Q: What does GGA-PBEsol give for Mo₂TiSi₃ (Amm2) (+0.75% [010] uniaxial strain)?
A: The average volume per atom is 14.1 Å3/atom.

Task: estimate the PET-OMat-S (machine-learned potential) result for Sn₂SiGe₂ (Cm).
Answer: average volume per atom 27.8 Å3/atom

Q: What does r²SCAN give for Zr₃Ta₂Al (Cmmm)?
A: The average volume per atom is 20.2 Å3/atom.

When LiZnN (F-43m) is measured, the volume is 9.67 Å³/atom (diffraction).
Task: estimate the GGA-PBEsol result for half-Heusler LiZnN.
Answer: average volume per atom 9.5 Å3/atom